Simulation summary

Crystal  Symmetry  Case  Theory  Result  expt.
ordered Sc$_{0.25}$Ga$_{0.25}$Al$_{0.5}$N  Cm  -  GGA-PBE  bulk modulus K 168 GPa  -
barium zinc fluoride  Cmc2$_{1}$  +1% strain along [100], no Poisson relaxation  GGA-PBEsol  wavenumber of the lowest-lying optical phonon at the Brillouin zone centre (negative if imaginary) 48.55 1/cm; one-third of the trace of the high-frequency dielectric tensor 2.560; isotropically averaged refractive index n(λ → ∞) 1.600  unstrained BaZnF4 (Cmc21): refractive index = 1.524 (at 530 nm, greatest principal value)
hexagonal diamond (carbon)  -  +2% biaxial strain parallel to (0001), zero out-of-plane strain  HSE06@PBE  computed lowest direct bandgap 5.956 eV  unstrained C (diamond, Fd-3m): smallest direct gap = 7.02 eV (single crystal, 295 K, reflectance)
HfSn$_{2}$GeO$_{8}$  P2/m  -  MACE-MPA-0+D3(BJ) (machine-learned potential)  Hill shear modulus 96.71 GPa; Hill-averaged Young's modulus 249.0 GPa; VRH Poisson's ratio 0.287; isotropic aggregate V$_{P}$ 6.671 km s⁻¹; aggregate shear-wave velocity V$_{S}$ 3.644 km s⁻¹; Debye temperature from elastic constants 532.7 K  -
B2 TaRu  Pm-3m  -  r²SCAN  average volume per atom 15.8 Å³ per atom  volume = 16.19 Å³/atom (diffraction)
ordered Na$_{0.5}$Li$_{0.5}$V$_{2}$O$_{4}$  F-43m  -  AM05  magnetization M 0.41 μB/atom  -
pyrite-type ruthenium disulfide  -  at a pressure of 9 GPa  rev-vdW-DF2  average volume per atom 14.2 Å³ per atom  RuS2 (Pa-3) at ambient pressure: volume = 14.72 Å³/atom (diffraction)
ordered Mg$_{0.25}$Zn$_{0.75}$O  R3m  -1% strain applied along the [1-100] axis  MACE-MPA-0+D3(BJ) (machine-learned potential)  elastic strain energy 0.433 meV/atom; axial stress under uniaxial loading (tensile positive) -1.122 GPa  -